DFT results

We ran r2SCAN+rVV10 on a P6₃/mmc Ta₂AlC(0001)/F4̄3m BAs(110) junction and found that its closest atomic contact across the interface is 2.26 Å and its interfacial dipole shift is 0.331 eV.
We ran r2SCAN+rVV10 with HSE06 band edges on Fm3̄m MgO(100) contacted by Pm3̄m MgAg(100) (remark: this method failed a lab check: a barrier's change between two metals on one substrate) and found that its ΦBn is 3.54 eV and its ΦBp is 3.15 eV.
We ran r2SCAN+rVV10 on a F4̄3m CdSe(110)/Imma Zn₂SnO₄(010) [spinel (110)] junction and found that its ideal work of separation is 1.24 J m-2, its closest atomic contact across the interface is 2.25 Å and its interfacial dipole shift is 0.252 eV.
When ZrC (Fm-3m) is measured, the shear modulus is 178 GPa (B1, 300 K) and the Young's modulus is 402 GPa (nanoindentation). We ran DFT-r2SCAN on rock-salt ZrC [Fm-3m] and found that its modulus of rigidity is 172 GPa and its Young's modulus E is 413 GPa.
In the lab, the interface of AlN with GaN shows a conduction band offset of 1.75 eV (in size, approximate value). In the lab, the interface of GaN with AlN shows a valence band offset of 0.57 eV (in size, XPS). When P6₃mc AlN(101̄0) on top of P6₃mc GaN(101̄0) is calculated with r2SCAN+rVV10 with HSE06 band edges, the valence band offset ΔEv (positive if lower in GaN) is -0.850 eV and the conduction band offset ΔEc (positive if lower in GaN) is 1.59 eV.
We ran r2SCAN+rVV10 on Hf-ended SrHfO₃(101) covered by Ni(001) (remark: this method failed a lab check: a work of adhesion's change between two substrates) and found that its ideal work of separation is 2.12 J m-2, its adhesion energy Wad (capped at twice the metal's surface energy) is 2.12 J m-2 and its Young's contact angle is 106 degrees.
We ran r2SCAN+rVV10 on a Fm3̄m ScS(100)/Fm3̄m YP(100) junction and found that its ideal work of separation is 0.742 J m-2, its closest atomic contact across the interface is 2.94 Å and its junction contact potential is -1.24 eV.
When P63mc BeO(10-10) on C2/m Al2O3(100) is calculated with r2SCAN+rVV10, the ideal work of separation is 0.510 J m-2, the closest atomic contact across the interface is 2.14 Å and the interfacial dipole shift is -0.416 eV.
We ran HSE06 with r2SCAN's spin-orbit shift on monolayer MoSSe stacked on monolayer Mo₀.₂₅W₀.₇₅Se₂ and found that its calculated Eg(Mo₀.₂₅W₀.₇₅Se₂) is 1.74 eV and its calculated Eg(MoSSe) is 1.94 eV.
When a TiSi₂ contact on BAs(001) is calculated with DFT-r2SCAN, the interface energy is 1.25 J m-2.
We ran r2SCAN+rVV10 on a F4̄3m InAs(110)/R3̄m SrCN₂(112̄0) junction and found that its ideal work of separation is 0.772 J m-2, its closest atomic contact across the interface is 2.28 Å and its interfacial dipole shift is 1.79 eV.
We ran r2SCAN+rVV10 on a P4̄3m Cu₃NbSe₄(110)/I4̄2d CuBSe₂(101) junction and found that its ideal work of separation is 0.753 J m-2, its closest atomic contact across the interface is 2.24 Å and its interfacial dipole shift is -0.325 eV.
When a Fm3̄m KCl(100)/P6₃/m Ba₄Ta₂O₉(101̄2) junction is calculated with r2SCAN+rVV10, the ideal work of separation is 0.551 J m-2, the closest atomic contact across the interface is 2.48 Å and the interfacial dipole shift is -0.0527 eV.
When the junction between InGaAs (In content 37.5%) and InGaP (In content 81.25%) (substrate: In₀.₃₇₅Ga₀.₆₂₅As(001)) is calculated with HSE06 with spin–orbit coupling, the conduction band offset ΔEc (positive if lower in In₀.₃₇₅Ga₀.₆₂₅As) is 0.321 eV, the valence band offset ΔEv (positive if lower in In₀.₈₁₂₅Ga₀.₁₈₇₅P) is 0.441 eV, the calculated Eg(In₀.₃₇₅Ga₀.₆₂₅As) is 0.743 eV and the calculated Eg(In₀.₈₁₂₅Ga₀.₁₈₇₅P) is 1.51 eV.
We ran DFT-r2SCAN on Co₂YSi₂ [I4/mmm] and found that its formation energy is -0.8 eV per atom.
We ran r2SCAN+rVV10 on a Fm3̄m CaF₂(110)/P4̄3m Cu₃NbS₄(110) junction and found that its closest atomic contact across the interface is 1.96 Å.